Computed values

According to MACE-MPA-0+D3(BJ) (machine-learned potential), AlN (F-43m) (-1% biaxial strain in the (111) plane) has a lowest zone-center optical phonon frequency (negative if imaginary) of 646.8 cm⁻¹.

At the GGA-PBE level, wurtzite InN (P6_3mc, no. 186) (remark: without LO-TO splitting) shows a highest Γ-point phonon frequency of 539 cm⁻¹. Experiment gives InN (F-43m) a highest zone-centre phonon of 457 cm⁻¹ (film, Raman scattering).

At the r2SCAN meta-GGA level, monoclinic Cd6Se5Te (Cm, no. 8) shows a minimum first-shell coordination distance d_min of Cd of 2.643 Å and a first-shell Cd bond distance (max.) of 2.821 Å.

At the PET-OMat-S (machine-learned potential) level, hexagonal WMoCo6 (P-6m2, no. 187) shows a GH of 131.9 GPa, a polycrystalline Young's modulus (Hill) of 334.8 GPa, an elastic stiffness coefficient c11 of 433.3 GPa, an elastic stiffness coefficient c12 of 166.2 GPa, an elastic stiffness coefficient c13 of 129.7 GPa and an elastic stiffness coefficient c33 of 460.4 GPa.